Calculated properties

CuAuSn (I4/mmm), +1.5% uniaxial strain along [110]
functional: MACE-MPA-0 (machine-learned potential)
volume: 19.0 A^3/atom

Nb3Se2Te4 (P3m1), at 4 GPa
functional: rVV10
volume: 24.7 A^3/atom

hexagonal Sb2Te (P-3m1), +1.5% biaxial strain in the (10-10) plane
functional: r2SCAN+D3(BJ)
volume: 32.3 A^3/atom

PbAl2HfSe6 (R-3)
functional: LAK
volume: 27.5 A^3/atom

ZrTa2Al4 (I4/mmm)
functional: AM05
volume: 17.2 A^3/atom

c-Si
functional: optB86b-vdW
volume: 20.3 A^3/atom
experiment: volume 20.02 Å³/atom (298 K, diffraction)

OsRuP4 (P2/m)
functional: PBEsol
volume: 14.4 A^3/atom

Ni2SiO4 spinel, +1.6% biaxial strain in the (110) plane
functional: Hartree-Fock
volume: 9.8 A^3/atom
experiment: unstrained Ni2SiO4 (Fd-3m): volume 9.30 Å³/atom (296 K, diffraction)

BaCN2 (R-3m), -1% biaxial strain in the (0001) plane
functional: PBEsol
volume: 19.8 A^3/atom

Zr2AgAs4 (P-4m2)
functional: PET-OMat-S (machine-learned potential)
volume: 20.1 A^3/atom

LiNaO (P4/nmm)
functional: HSE06
volume: 12.3 A^3/atom

LaNb2Al4 (I4/mmm)
functional: PBEsol
volume: 18.9 A^3/atom

Hg2Pb2AsP2Sb (C2)
functional: PET-MAD-S 1.6 (machine-learned potential)
volume: 29.8 A^3/atom

TiVGe (I4/mmm), +0.5% uniaxial strain along [100]
functional: HSE06
volume: 14.8 A^3/atom

NaLi7O4 (Imm2)
functional: PBEsol
volume: 10.1 A^3/atom

Mo2Ru4RhAl (R-3m)
functional: HSE06
volume: 13.9 A^3/atom